[r²SCAN] Co7 Rh1 in Fm-3m, with the lattice vectors of RhCu7: density of states within about 0.2 eV of the Fermi energy = 0.723 states/eV per atom, spin polarisation near the Fermi level = -60.83 %, largest local spin magnetic moment μ_spin = 2.030 μB
[rev-vdW-DF2] Ta8MnMo in P-1, at 5 GPa: density of states within about 0.2 eV of the Fermi energy = 0.888 states/eV per atom
[r2SCAN+SOC] Ag1 Ga3 Sc2 in P3m1: density of states within about 0.2 eV of the Fermi energy = 0.248 states/eV per atom
[r²SCAN] Fe7 Ga1 in I4/mmm, +3% biaxial strain parallel to (110): density of states within about 0.2 eV of the Fermi energy = 0.518 states/eV per atom, spin polarisation near the Fermi level = -37.68 %, largest local spin magnetic moment μ_spin = 2.771 μB, E_strain = 8.092 meV/atom, mean in-plane stress σ∥ (positive = tensile) = 3.967 GPa
[r²SCAN] Ni2In3 in P-3m1, +1.6% uniaxial strain along [11-20]: density of states within about 0.2 eV of the Fermi energy = 0.319 states/eV per atom, E_strain = 1.848 meV/atom, uniaxial stress σ (positive in tension) = 2.000 GPa
[r2SCAN+SOC] Al1 Ta2 Zn1 in Amm2, +3% biaxial strain parallel to (001): density of states within about 0.2 eV of the Fermi energy = 0.433 states/eV per atom, average band velocity magnitude at EF = 3.963 10⁵ m/s, E_strain = 29.39 meV/atom, mean in-plane stress σ∥ (positive = tensile) = 9.364 GPa
[r²SCAN] Nb2 Pt1 V1 in P42/mmc: density of states within about 0.2 eV of the Fermi energy = 0.862 states/eV per atom, spin polarisation near the Fermi level = 22.14 %, largest local spin magnetic moment μ_spin = 0.831 μB
[r2SCAN+SOC] La3Ga2 in I4/mmm, +3% biaxial strain in the (001) plane: density of states within about 0.2 eV of the Fermi energy = 1.232 states/eV per atom, mean in-plane stress σ∥ (positive = tensile) = 1.046 GPa
[PBEsol+SOC] Co2FeAl in Fm-3m, -2.4% uniaxial strain along [001]: density of states within about 0.2 eV of the Fermi energy = 0.317 states/eV per atom, largest local spin magnetic moment μ_spin = 2.692 μB, highest atom-resolved orbital moment mL in absolute value = 0.051 μB; vs experiment: CoFe0.5Al0.5 (Pm-3m): ordered moment = 2.68 μB (film, 10 nm, for Fe, 300 K, XMCD sum rules)
[PBEsol] Hf1 Se2 Sn1 Te2 in C2/m: density of states within about 0.2 eV of the Fermi energy = 0.411 states/eV per atom
[PBEsol] Al1 Hf4 In1 Nb4 in Cmmm: density of states within about 0.2 eV of the Fermi energy = 0.906 states/eV per atom, Voigt–Reuss–Hill shear modulus = 49.28 GPa, polycrystalline Young's modulus (Hill) = 131.5 GPa, Poisson's ratio (Hill) = 0.334, vL (polycrystal) = 4.320 km s⁻¹, polycrystalline transverse sound velocity = 2.155 km s⁻¹
[LDA] Pd1 Rh2 Ru1 in P4/mmm: density of states within about 0.2 eV of the Fermi energy = 1.138 states/eV per atom, average band velocity magnitude at EF = 4.421 10⁵ m/s
[PBEsol] PtNiCuAl3 in Amm2: density of states within about 0.2 eV of the Fermi energy = 0.326 states/eV per atom, isotropically averaged Drude plasma energy = 6.484 eV, ⟨ρλ⟩ (orientational average) = 9.526 10⁻¹⁶ Ω m²
[rev-vdW-DF2] Hf2 Pd1 W1 in P4/mmm, ε_[110] = +1.5%, uniaxial: density of states within about 0.2 eV of the Fermi energy = 0.681 states/eV per atom, average band velocity magnitude at EF = 4.434 10⁵ m/s, E_strain = 2.432 meV/atom, uniaxial stress σ (positive in tension) = 2.780 GPa
[WC] Au1 Ge2 Ni1 Y1 in I-4m2: density of states within about 0.2 eV of the Fermi energy = 0.420 states/eV per atom
[WC] Ba1 Ge1 Mn1 in P4/nmm: density of states within about 0.2 eV of the Fermi energy = 0.945 states/eV per atom, spin polarisation near the Fermi level = -32.99 %, largest local spin magnetic moment μ_spin = 3.462 μB; vs experiment: ordered moment = 3.7 μB (powder, for Mn, neutron diffraction)
[r²SCAN] Ba2 Ca1 O6 Ta1 in C2/m: density of states within about 0.2 eV of the Fermi energy = 0.939 states/eV per atom
[BEEF-vdW] BaMgCu2P2 in P-3m1, -1% biaxial strain in the (11-20) plane: density of states within about 0.2 eV of the Fermi energy = 0.072 states/eV per atom, E_strain = 1.762 meV/atom, mean in-plane stress σ∥ (positive = tensile) = -1.456 GPa
[HSE12s+SOC] C3 Nb2 Ta4 in P3m1: density of states within about 0.2 eV of the Fermi energy = 0.166 states/eV per atom
[PBEsol] HfRuPdGa in I-4m2: density of states within about 0.2 eV of the Fermi energy = 0.273 states/eV per atom, average band velocity magnitude at EF = 6.821 10⁵ m/s, Voigt–Reuss–Hill shear modulus = 73.44 GPa, polycrystalline Young's modulus (Hill) = 196.0 GPa, c11 = 254.6 GPa, c12 = 169.1 GPa
[HSE06] H6 In1 Y1 in R-3m: density of states within about 0.2 eV of the Fermi energy = 0.080 states/eV per atom
[AM05] Co2 Ge2 Ni1 in R3m: density of states within about 0.2 eV of the Fermi energy = 0.505 states/eV per atom
[HSE06] BaAu2PbTe4 in I222, on the lattice of BaAu2GeTe4: density of states within about 0.2 eV of the Fermi energy = 0.041 states/eV per atom
[PBEsol] Pb2 Sn1 Te4 Zn1 in P2/m: density of states within about 0.2 eV of the Fermi energy = 0.169 states/eV per atom, Voigt–Reuss–Hill shear modulus = 20.68 GPa, polycrystalline Young's modulus (Hill) = 54.28 GPa, Poisson's ratio (Hill) = 0.312, vL (polycrystal) = 3.140 km s⁻¹, polycrystalline transverse sound velocity = 1.641 km s⁻¹
[M06-SX] Al3 Cu2 Ta1 in P4/mmm: density of states within about 0.2 eV of the Fermi energy = 0.218 states/eV per atom
[PBEsol] Al1 C2 Zr1 in P4/mmm: density of states within about 0.2 eV of the Fermi energy = 0.597 states/eV per atom, average band velocity magnitude at EF = 4.514 10⁵ m/s, Voigt–Reuss–Hill shear modulus = 106.7 GPa, polycrystalline Young's modulus (Hill) = 271.4 GPa, c11 = 360.2 GPa, c12 = 136.8 GPa
[LAK] Hf2 Pb1 in Cmcm, with the lattice vectors of Ti2Pb: density of states within about 0.2 eV of the Fermi energy = 0.646 states/eV per atom
[r2SCAN-L] Hf1 P4 Ti3 in Pm-3m: density of states within about 0.2 eV of the Fermi energy = 0.645 states/eV per atom
[r2SCAN+rVV10] Co1 Ge1 Ti1 in P-62m, ε_[11-20] = -3.6%, uniaxial: density of states within about 0.2 eV of the Fermi energy = 0.613 states/eV per atom, spin polarisation near the Fermi level = 18.79 %, largest local spin magnetic moment μ_spin = 0.616 μB, E_strain = 11.86 meV/atom, uniaxial stress σ (positive in tension) = -7.852 GPa
[mBEEF] Y2IrSi in Amm2, +2% uniaxial strain along [001], other dimensions held: density of states within about 0.2 eV of the Fermi energy = 0.657 states/eV per atom, average band velocity magnitude at EF = 3.199 10⁵ m/s
[PBEsol] Hf1 In3 N4 in Pm-3m, +1.6% biaxial strain parallel to (110): density of states within about 0.2 eV of the Fermi energy = 0.265 states/eV per atom, E_strain = 5.336 meV/atom, mean in-plane stress σ∥ (positive = tensile) = 4.180 GPa
[LDA] RuPdSi in F-43m: density of states within about 0.2 eV of the Fermi energy = 0.685 states/eV per atom, average band velocity magnitude at EF = 5.189 10⁵ m/s